tetragonal tantalum diarsenide (TaAs2) (I4/mmm)
functional: PBE+D3(BJ)
remark: without LO-TO splitting
highest Γ-point phonon frequency: 227 cm-1
lab value: TaAs2 (monoclinic, C2/m): highest zone-centre phonon = 286.3 cm⁻¹ (single crystal, 10 K, polarized Raman scattering)

monoclinic FeNiP2Br2 (Pm), -1.2% (001) biaxial strain
functional: PBEsol
longest P–neighbour distance in the first coordination sphere: 2.212 angstrom
lattice strain Δd/d0 of the (001) planes: 0.705 %

Pd2NiSn (Pmmn)
functional: SevenNet-0 (machine-learned potential)
GH: 26.01 GPa
Young's modulus (Voigt–Reuss–Hill average): 74.07 GPa

rhombohedral GaAlAsSb (R3m), +2% strain along [0001], no Poisson relaxation
functional: PBEsol
remark: without LO-TO splitting
highest Γ-point phonon frequency: 317 cm-1

Ga3AlO6 (R32), R32 order with 38% unlike pairs
functional: LDA
remark: doubtful: it includes the strain energy of another functional's geometry
energy relative to the R3 ordering: 3.055 meV atom⁻¹

cubic CoTiF6 (Fm-3m), -3% (001) biaxial strain
functional: PBEsol
remark: not the ground state
electronic density of states near the Fermi level (within about 0.2 eV): 0.734 states/eV per atom
spin polarisation in the vicinity of the Fermi level: -100 %
largest single-site spin moment (m_max): 2.534 Bohr magnetons
ΔE vs. the undeformed cell: 21.71 meV atom⁻¹
mean in-plane stress (negative in compression): -9.111 GPa

monoclinic niobium(IV) telluride (C2/m), +1.6% (001) biaxial strain
functional: r²SCAN+D3(BJ)
mean atomic volume: 27.0 Å³ per atom
lab value: unstrained NbTe2 (C2/m): volume = 26.20 Å³/atom (diffraction)

monoclinic GeSSe (C2), ordered C2 structure
functional: RPBE
remark: doubtful: it includes the strain energy of another functional's geometry
formation energy per atom: -0.22 eV atom⁻¹

trigonal GaAlN2 (P3m1), -1% (0001) biaxial strain
functional: PBEsol
ΔE vs. the undeformed cell: 3.297 meV atom⁻¹
mean in-plane stress (negative in compression): -4.611 GPa

CuFePt2F12 (P-1)
functional: PBEsol
formation energy per atom: -1.52 eV atom⁻¹

trigonal TiSi3O8 (P3m1), ordered P3m1 structure with 50% unlike-atom pairs
functional: HSE06
calculated band gap Eg: 6.07 eV

ScGaAl2O6 (R3)
functional: PBE
remark: doubtful: it includes the strain energy of another functional's geometry
formation energy per atom: -2.77 eV atom⁻¹

tetragonal Pb2AlTaO6 (P4/mmm)
functional: LDA
hole conductivity effective mass (directional harmonic mean): 0.443 mₑ

C15 ZrFe2 (Fd-3m), -2.25% strain along [110], no Poisson relaxation
functional: PBEsol
net magnetic moment μ: 0.95 μ_B/atom
lab value: unstrained ZrFe2 (cubic Laves, Fd-3m): saturation moment per atom = 1.04 μB (polycrystal, 4.2 K, saturation magnetization)

Ca2AlTaO6 (P4/mmm)
functional: PBE0
calculated smallest direct gap: 4.318 eV

cubic tungstic oxide
functional: rVV10
mean atomic volume: 14.3 Å³ per atom
lab value: WO3 (P21/c): volume = 13.22 Å³/atom (diffraction)

monoclinic CdAlS2Cl (P2/m)
functional: r2SCAN
hole conductivity effective mass (directional harmonic mean): 0.879 mₑ

hexagonal TiCo2 (P6_3/mmc)
functional: PBEsol
electronic density of states near the Fermi level (within about 0.4 eV): 1.353 states/eV per atom
spin polarisation in the vicinity of the Fermi level: -13.93 %
largest single-site spin moment (m_max): 0.720 Bohr magnetons

ZrTiO4 (Pmma), -3% biaxial strain in the (001) plane
functional: r2SCAN
lowest q = 0 optical phonon frequency ν_opt (minus sign if imaginary): -103.3 cm-1
⟨ε∞⟩: 4.963
zero-frequency electronic refractive index (directional average): 2.228
lab value: ZrTiO4 (Pbcn): refractive index = 2.2 (film, at 500 nm)

trigonal ScB5N6 (P3m1)
functional: PBE
crystal density: 3.587 g/cm³
⟨dNN⟩: 1.609 angstrom
cell parameter a: 2.666 angstrom
cell length c: 13.77 angstrom
avg. NN distance at the Sc site (4 neighbors): 1.982 angstrom

Cd2Zn3O5 (R3m), +3% biaxial strain in the (10-10) plane, other dimensions held
functional: CHGNet 0.3.0+D3(BJ) (machine-learned potential)
ΔE vs. the undeformed cell: 19.33 meV atom⁻¹
mean in-plane stress (negative in compression): 7.002 GPa

perovskite caesium cadmium fluoride, +3% (111) biaxial strain
functional: PBE
cell parameter a: 4.610 angstrom
crystal density: 5.137 g/cm³
⟨dNN⟩: 2.483 angstrom
shortest Cd–X distance (X in the first shell): 2.305 angstrom
longest Cd–neighbour distance in the first coordination sphere: 2.305 angstrom
lattice strain Δd/d0 of the (111) planes: -2.760 %
lab value: unstrained CsCdF3 (Pm-3m): a = 4.47 Å; unstrained CsCdF3 (perovskite (cubic), Pm-3m): density = 5.639 g/cm³ (298 K, X-ray)

β-gallium mononitride
functional: AM05
mean atomic volume: 11.5 Å³ per atom
lab value: GaN (P63mc): volume = 11.52 Å³/atom (diffraction)

trigonal Sc2Ge2O5 (P-3m1)
functional: PBE0
calculated band gap Eg: 2.40 eV

trigonal MgZn3O4 (P3m1), -1.5% (0001) biaxial strain
functional: r2SCAN
hole conductivity effective mass (directional harmonic mean): 0.901 mₑ

monoclinic InGa2AlSb4 (Cm)
functional: PBE
crystal density: 5.039 g/cm³
⟨dNN⟩: 2.714 angstrom
cell parameter a: 16.59 angstrom
unit cell dimension b: 4.461 angstrom
cell length c: 7.719 angstrom
angle β between the conventional lattice vectors a and c: 117.6 °

hexagonal ScAlN2 (P-6m2)
functional: PBEsol
mean atomic volume: 11.6 Å³ per atom

monoclinic Pb3Sb (Pm)
functional: PBEsol
calculated band gap Eg: 0.00 eV

rhombohedral Al4NPSb2 (R3m), at 2 GPa
functional: r2SCAN
electronic density of states near the Fermi level (within about 0.2 eV): 0.100 states/eV per atom

trigonal In2SeS (P-3m1)
functional: PBE+D2
hole conductivity effective mass (directional harmonic mean): 0.184 mₑ

monoclinic hafnium zirconate (HfZrO4) (Pc), -1.6% (001) biaxial strain
functional: PBEsol
ΔE vs. the undeformed cell: 7.636 meV atom⁻¹
mean in-plane stress (negative in compression): -6.514 GPa
hole conductivity effective mass (directional harmonic mean): 1.887 mₑ

Ag3Cu2NiSn2 (Pmm2), -1.5% biaxial strain in the (010) plane
functional: LDA
remark: doubtful
ΔE vs. the undeformed cell: 3.753 meV atom⁻¹